Within GW (G0W0@r2SCAN), monoclinic wolframite scandium orthoniobate (start: r²SCAN) is found to have a calculated energy gap of 5.48 eV. In the lab, it shows an optical gap of 4.8 eV (from a fit with excitons, not a Tauc plot, at room temperature, by diffuse reflectance, on a powder).